Calculated properties

LDA run on orthorhombic PtSi (space group Pnma, orthorhombic), Mg(Si) center, substitution level 1/16 (remark: doubtful: it includes the strain energy of another functional's geometry) finished: energy of substitution = -0.65 eV
PBEsol run on (100)-oriented VO surface (space group P4/nmm, tetragonal), film 4.2 angstroms in thickness finished: DOS near E_F (about ±0.2 eV) = 0.947 states/eV per atom
r²SCAN run on Rh3Cu (space group I4/mmm, tetragonal), Ag(Cu) center, Ag doping level: 10% finished: DOS near E_F (about ±0.4 eV) = 1.402 states/eV per atom
r2SCAN+rVV10+SOC run on Sc2SeS (space group P63/mmc), P substituting for Se, 1 in 8 finished: DOS near E_F (about ±0.4 eV) = 0.376 states/eV per atom
PBEsol run on (10-10)-oriented CrFe3Sb4 surface (space group P-3m1, trigonal), film 6.8 angstroms in thickness finished: net magnetic moment μ = 0.99 μB/atom
PET-OMat-S (machine-learned potential) run on (010)-oriented MgNi5 surface (space group Cmmm, orthorhombic), film 10.7 angstroms in thickness finished: surface formation energy = 2.38 J/m²
SevenNet-l3i5 (machine-learned potential) run on Zn2GeO4 (space group R-3, rhombohedral) finished: atomic volume = 13.9 A^3/atom; vs experiment: volume 13.41 Å³/atom (diffraction)
SevenNet-l3i5 (machine-learned potential) run on CsAgSe4 (space group P212121), (100) surface, 8.6 Å film finished: surface formation energy = 0.12 J/m²
MACE-MPA-0 (machine-learned potential) run on Y2Cu2Ga (space group C2/c, monoclinic) finished: formation enthalpy = -0.41 eV atom⁻¹
PBEsol run on orthorhombic MgGeN2, Bi(Mg) center, substitution level 1/8 finished: total magnetic moment per cell = 1 μB, largest on-site spin moment = 0.169 μB
PBEsol run on (100)-oriented Co4Ni5 surface (space group I4/mmm, tetragonal), film 11.0 angstroms in thickness finished: net magnetic moment μ = 1.13 μB/atom
r²SCAN run on Mg2ZnSb2 (space group P3m1, trigonal), neutral V(Zn) center, 45-atom supercell, referenced to the pure elements finished: defect formation enthalpy ΔH_f = 0.88 eV
PBEsol run on In5Al3N8 (space group Pm, monoclinic), neutral V(In) center (site 2 of 4), 32-atom supercell, referenced to the pure elements finished: defect formation enthalpy ΔH_f = 6.31 eV
HSE06 run on Cs2AsTe3 (space group P2_1/c, monoclinic), neutral V(Cs) center (7-fold site), 24-atom supercell, referenced to the pure elements (remark: doubtful: it includes the strain energy of another functional's geometry) finished: defect formation enthalpy ΔH_f = 3.03 eV
rVV10 run on Ga8Te3Se5 (space group Cm, monoclinic), nanosheet, 2 ML (remark: doubtful) finished: CBM depth below vacuum = 4.86 eV
HSE06 run on Zr6FeSi2 (space group P31m, trigonal), Pb(Si) center, substitution level 1/6 (remark: doubtful: the cells may differ in a second way, such as a distortion that only some of them made, so their differences needn't come from the stated change) finished: DOS near E_F (about ±0.4 eV) = 0.627 states/eV per atom